Calculations on copper iron tin sulfide (#42) with PET-OMat-S (machine-learned potential) yield a volume per atom of 20 Å³/atom. When Cu2FeSnS4 (P-42m) is measured, the volume is 19.84 Å³/atom (diffraction).